{"formula": "MgLi2SiSe4", "sg": "I-42m", "xc": "SCAN", "volume [Å³ per atom]": 23.2}
{"formula": "Al3 Ga5 Se7 Te1", "sg": "No. 156", "case": "-0.75% biaxial strain in the (0001) plane", "xc": "r2SCAN+D3(BJ)", "volume [Å³ per atom]": 25.1}
{"formula": "Cu1 Ni1 Sr2", "sg": "No. 160", "xc": "DFT-LDA", "volume [Å³ per atom]": 27.5}
{"formula": "Mg2 O7 Ta2", "sg": "No. 227", "xc": "SevenNet-l3i5 (machine-learned potential)", "volume [Å³ per atom]": 12.3}
{"formula": "As2 Ga4 P1 Sb1", "sg": "No. 82", "xc": "GFN1-xTB (tight binding)", "volume [Å³ per atom]": 24.7}
{"formula": "Al1 As2 In3 Sb2", "sg": "No. 25", "xc": "DFT-LDA", "volume [Å³ per atom]": 29.4}
{"formula": "rock-salt zirconium nitride", "case": "-0.8% biaxial strain in the (111) plane", "observed": "unstrained ZrN (Fm-3m): volume 11.99 Å³/atom (diffraction)", "xc": "r²SCAN", "volume [Å³ per atom]": 12.0}
{"formula": "FeSi-type ruthenium monosilicide", "case": "+1.5% biaxial strain in the (001) plane", "xc": "GGA-PBEsol", "volume [Å³ per atom]": 13.1}
{"formula": "GaSb3Se3Te3", "sg": "Pm", "xc": "r2SCAN+rVV10", "volume [Å³ per atom]": 28.8}
{"formula": "In3 Ni1 Pd2", "sg": "No. 164", "xc": "SevenNet-0 (machine-learned potential)", "volume [Å³ per atom]": 17.3}
{"formula": "NaBaSrO6I", "sg": "R3", "xc": "r²SCAN", "volume [Å³ per atom]": 17.9}
{"formula": "rock-salt tantalum carbide", "sg": "No. 225", "observed": "volume 11.04 Å³/atom (diffraction)", "xc": "DFT-LDA", "volume [Å³ per atom]": 10.8}
{"formula": "C4 Nb1 Si1 V2", "sg": "No. 156", "xc": "GGA-PBEsol", "volume [Å³ per atom]": 11.6}
{"formula": "Ge1 Li2 Pb1 S4", "sg": "No. 121", "xc": "r²SCAN", "volume [Å³ per atom]": 20.9}
{"formula": "C5 Hf2 Si3", "sg": "No. 119", "xc": "HSE", "volume [Å³ per atom]": 12.4}
{"formula": "Br4 Na1 Tl3", "sg": "No. 65", "case": "+2% uniaxial strain along [010]", "xc": "GGA-PBEsol", "volume [Å³ per atom]": 33.7}
{"formula": "aluminum antimonide", "observed": "volume 28.86 Å³/atom (diffraction)", "xc": "PET-OMAD-S (machine-learned potential)", "volume [Å³ per atom]": 29.1}
{"formula": "Cu1 Nb1", "sg": "No. 123", "xc": "DFT-LDA", "volume [Å³ per atom]": 14.1}
{"formula": "Fe1 Sc1", "sg": "No. 221", "xc": "MACE-MPA-0 (machine-learned potential)", "volume [Å³ per atom]": 15.6}
{"formula": "magnesium silicide", "sg": "No. 225", "case": "+1% biaxial strain in the (001) plane", "observed": "unstrained Mg2Si (Fm-3m): volume 21.22 Å³/atom (diffraction)", "xc": "HSE", "volume [Å³ per atom]": 21.5}
{"formula": "Br2 Cl1 I3 Rb2 Zr1", "sg": "No. 8", "xc": "PET-OMat-S (machine-learned potential)", "volume [Å³ per atom]": 42.1}
{"formula": "Cd1 S7 Zn6", "sg": "No. 160", "xc": "r²SCAN", "volume [Å³ per atom]": 20.3}
{"formula": "cadmium indate", "sg": "No. 111", "observed": "CdIn2O4 (Fd-3m): volume 13.75 Å³/atom (diffraction)", "xc": "r²SCAN", "volume [Å³ per atom]": 17.4}
{"formula": "Nb5Mo", "sg": "Cmmm", "xc": "r2SCAN+rVV10", "volume [Å³ per atom]": 17.4}